When AlIn5P6 (P-4m2) (-1.2% uniaxial strain parallel to [001]) is calculated with DFT-PBE, the mean transverse strain is 0.407 %.

When rocksalt CsI is calculated with PBE+D3(BJ)+SOC (remark: without LO-TO splitting), the highest zone-center phonon is 66 cm⁻¹. Experimentally, CsI (Pm-3m) has a highest zone-centre phonon of 63.71 cm⁻¹ (measured phonon dispersion).

We ran DFT-PBEsol on ordered In0.2Ga0.8As0.4Sb0.6 (I-4m2) (+2.4% (001) biaxial strain) and found that its strain normal to the (001) plane is -2.437 %.

We ran PBE+SOC on CaO3Ti (Pm-3m) and found that its volume is 11.7 Å³ per atom. As measured, CaO3Ti (Pnma) has a volume of 11.18 Å³/atom (298 K, diffraction).

We ran PET-OMAD-S (machine-learned potential) on ordered Ta0.2Nb0.8P (P-6m2) and found that its formation energy is -1.08 eV per atom.

When Ga3AlN4 (P-4m2) is calculated with DFT-PBEsol, the lowest optical phonon at the zone centre (negative if imaginary) is 148.2 cm⁻¹.

We ran rVV10 on BiNaS2 (I41/amd) (+1% (001) biaxial strain) and found that its hole mass (harmonic mean over directions) is 0.154 m_e.

When quartz (O2Si) (P3221) is calculated with rigid-ion Morse (force field), the elastic constant C44 is 49.42 GPa, the Poisson's ratio (Hill average) is 0.105, the longitudinal speed of sound in a polycrystal is 5.932 km/s, the transverse speed of sound in a polycrystal is 3.940 km/s and the elastic Debye temperature is 550.2 K. Experimentally, it has a C44 of 57.94 GPa (α-quartz, single crystal, 298 K), a Poisson's ratio of 0.077 (quartz, single crystal, isotropic average), a longitudinal speed of sound of 6.05 km/s (quartz), a transverse speed of sound of 4.09 km/s (295 K, Voigt-Reuss-Hill average of measured elastic constants) and a Debye temperature of 572 K (α, calorimetric, from low-temperature specific heat).

We ran MACE-MPA-0 (machine-learned potential) on Sr2RuSnO6 (I4/m) (remark: not the ground state) and found that its lowest optical phonon at the zone centre (negative if imaginary) is -70.83 cm⁻¹.

When GeO4Ti (P21/c) is calculated with DFT-PBEsol, the volume is 9.9 Å³ per atom.

We ran DFT (LDA) on a nanosheet of Bi2Se2Te and found that its lowest optical phonon at the zone centre (negative if imaginary) is 43.29 cm⁻¹.

When As3GaIn2 (P3m1) is calculated with PET-MAD-S 1.6 (machine-learned potential), the shear modulus (Hill average) is 28.76 GPa, the Young's modulus (Hill average) is 73.93 GPa, the elastic constant C11 is 99.19 GPa, the elastic constant C12 is 38.34 GPa, the elastic constant C13 is 31.66 GPa and the elastic constant C33 is 114.8 GPa.

We ran rigid-ion Morse (force field) on GeO6SiZr (P2) (remark: without LO-TO splitting) and found that its highest zone-center phonon is 1073 cm⁻¹.

We ran PET-OMat-S (machine-learned potential) on rutile HfO2 (P42/mnm) and found that its shear modulus (Hill average) is 100.1 GPa, its Young's modulus (Hill average) is 259.2 GPa, its elastic constant C11 is 260.7 GPa, its elastic constant C12 is 188.6 GPa, its elastic constant C13 is 141.6 GPa and its elastic constant C33 is 464.9 GPa. In experiments on HfO2 (P21/c), the shear modulus is 109.2 GPa (powder, sonic resonance at room temperature). In experiments on HfO2 (phase not stated), the Young's modulus is 220 GPa.

When CdCl2 (R-3m) (-0.75% (0001) biaxial strain) is calculated with DFT (LDA), the lowest optical phonon at the zone centre (negative if imaginary) is 136.3 cm⁻¹.

We ran hybrid DFT (HSE06) on zinc-blende AlP (F-43m) (+1.5% biaxial strain in the (001) plane) and found that its theoretical smallest direct gap is 3.802 eV. In experiments on unstrained AlP (cubic, F-43m), the smallest direct gap is 3.6 eV (4.2 K, at Γ point).